1. Co7Ag (P-6m2): MACE-MPA-0 (machine-learned potential) compression modulus 176 GPa
2. Mg3Y4Co2 (P2/m, No. 10): GGA-PBEsol compression modulus 50 GPa
3. Zr3TaPt4Pd8 (I4/mmm): PET-OMat-S (machine-learned potential) compression modulus 189 GPa
4. Lu2SSe2 (C2): SevenNet-l3i5 (machine-learned potential) compression modulus 45 GPa
5. TaCo4Ge5 (P4/mmm, No. 123): GGA-PBEsol (remark: doubtful: the cell is unstable against strain in DFT) compression modulus 180 GPa
6. PdMn (P4/mmm, No. 123): GGA-PBEsol compression modulus 153 GPa
7. Ga4AlAsN6 (R3, No. 146): GGA-PBEsol (remark: doubtful: the cell is unstable against strain in DFT) compression modulus 170 GPa
8. Ba4AsCl5 (Immm, No. 71): GGA-PBEsol compression modulus 28 GPa
9. PtCuAl6 (P4/mmm): PET-OMat-S (machine-learned potential) compression modulus 99 GPa
10. Cd2AlNS2 (Cmc2_1, No. 36): PET-MAD-S 1.6 (machine-learned potential) compression modulus 92 GPa
11. Mg5BeSSe5 (R3, No. 146): GGA-PBEsol compression modulus 52 GPa
12. SrY4Ag5 (P4/mmm, No. 123): GGA-PBEsol compression modulus 64 GPa
13. GaAs (P63/mmc), on the lattice of AlAs: GFN1-xTB (tight binding) (remark: doubtful: it relaxed to a cell whose proportions differ from the given one's by over 8%) compression modulus 132 GPa; vs expt.: unstrained GaAs (F-43m): bulk modulus = 74.8 GPa
14. CdGaAlSe3Te (P1, No. 1): PET-MAD-S 1.6 (machine-learned potential) compression modulus 35 GPa
15. RuIn2 (P4/mmm, No. 123): HSE compression modulus 119 GPa
16. Pd2AlPb3 (Fmm2, No. 42): PET-OMAD-S (machine-learned potential) compression modulus 76 GPa